DFT results

tetragonal Al₅Rh₄Ti in P4/mmm, tetragonal, -0.75% (001) biaxial strain by GGA-PBEsol -> average volume per atom 13.6 Å3/atom
hexagonal ScB₂N₃ in P6₃/m, hexagonal by r2SCAN+rVV10 -> average volume per atom 10.0 Å3/atom
tetragonal CdMg₃N₂O in P4/mmm, tetragonal by CHGNet 0.3.0 (machine-learned potential) -> average volume per atom 12.0 Å3/atom
monoclinic C₆Cl₂N₂S₄ in P2₁/c, monoclinic, +2.4% (001) biaxial strain by r2SCAN+D3(BJ) -> average volume per atom 17.3 Å3/atom [experiment: unstrained C6Cl2N2S4 (P21/c): volume = 16.90 Å³/atom (293 K, diffraction)]
triclinic CdZnZr₄N in P-1, triclinic by GGA-PBEsol -> average volume per atom 18.1 Å3/atom
triclinic C₁₈H₁₂CuS₁₂ in P-1, triclinic by LDA -> average volume per atom 11.3 Å3/atom [experiment: volume = 12.90 Å³/atom (293 K, diffraction)]
tetragonal Ni₂P in P4₂/mnm, tetragonal by r²SCAN -> average volume per atom 13.6 Å3/atom [experiment: Ni2P (P-62m): volume = 11.17 Å³/atom (diffraction)]
tetragonal Cr₂TeO₆ in P4₂/mnm, tetragonal, ferromagnetic (100) planes stacked antiferromagnetically by r²SCAN -> average volume per atom 10.4 Å3/atom [experiment: Cr2TeO6 (P42/mnm): volume = 10.35 Å³/atom (diffraction)]
KAgF3 in Pm-3m by SevenNet-0 (machine-learned potential) -> average volume per atom 16.9 Å3/atom [experiment: KAgF3 (Cmmm): volume = 16.10 Å³/atom (diffraction)]
orthorhombic HgZn₂Co₃Zr₃ in Amm2, orthorhombic, -3% (001) biaxial strain by SevenNet-l3i5 (machine-learned potential) -> average volume per atom 16.0 Å3/atom
tetragonal RhW₅ in P4/mmm, tetragonal by rMS-RPBEl -> average volume per atom 15.6 Å3/atom
cubic TaRb₂Br₆ in Fm-3m, cubic by LDA -> average volume per atom 28.8 Å3/atom
tetragonal Cu₅Ir₃Ti₈ in P4mm, tetragonal by HSE -> average volume per atom 14.6 Å3/atom
trigonal Zn₂Ag₂Sr₃P₄ in P-3m1, trigonal, -1.2% (10-10) biaxial strain by GGA-PBEsol -> average volume per atom 21.2 Å3/atom
PtCo3Al4 in P4/mmm by optB88-vdW -> average volume per atom 12.5 Å3/atom
hexagonal TiS in P-6m2, hexagonal, at 16 gigapascals by r²SCAN -> average volume per atom 13.6 Å3/atom [experiment: TiS (R-3m) at ambient pressure: volume = 14.86 Å³/atom (diffraction)]